Ti2TaNbCo12 (P4/mmm) by HSE06 (remark: doubtful: it includes the strain energy of another functional's geometry) → energy of formation 0.22 eV/atom
LuScSi (#139) by HSE06 (remark: doubtful: it includes the strain energy of another functional's geometry) → energy of formation -0.69 eV/atom
Mn4Ni5 (I4/mmm) by HSE06 (remark: not the ground state) → energy of formation -0.19 eV/atom
KLiTlSb (#160) by LDA → energy of formation -0.40 eV/atom
SrAg2GeS4 (#31) by PET-OMat-S+D3(BJ) (machine-learned potential) (remark: doubtful: it relaxed to a cell whose proportions differ from the given one's by over 8%) → energy of formation -0.79 eV/atom
LaIrSi2 (#63) by optB86b-vdW (remark: doubtful: it includes the strain energy of another functional's geometry) → energy of formation -0.95 eV/atom
Nb2Co2GaBi (#122) by TM (remark: doubtful: it includes the strain energy of another functional's geometry) → energy of formation -0.20 eV/atom
ZrFe2B4 (#71) by PBEsol → energy of formation -0.58 eV/atom
CaLaAgS2Se (#63) by r2SCAN → energy of formation -1.78 eV/atom
Sc6RuSe2 (#189) by LDA (remark: doubtful: it includes the strain energy of another functional's geometry) → energy of formation -0.90 eV/atom
NbO (#187) by LDA (remark: doubtful: it includes the strain energy of another functional's geometry) → energy of formation -1.90 eV/atom; vs measured: NbO (Pm-3m): formation enthalpy -405.8 kJ/mol (298 K)
IrGe (#62) by MACE-MPA-0 (machine-learned potential) → energy of formation -0.33 eV/atom; vs measured: formation enthalpy -66.2 kJ/mol, or -0.343 eV per atom (by direct synthesis calorimetry)
TiReSe4 (#10) by r²SCAN+rVV10 → energy of formation -0.70 eV/atom
BiAs2ScSe2Te4 (#6) by rev-vdW-DF2 → energy of formation -0.36 eV/atom
CsZnBiBr6 (P-31c) by r2SCAN → energy of formation -1.28 eV/atom
Cd3SnSe4 (#121) by PBEsol → energy of formation -0.42 eV/atom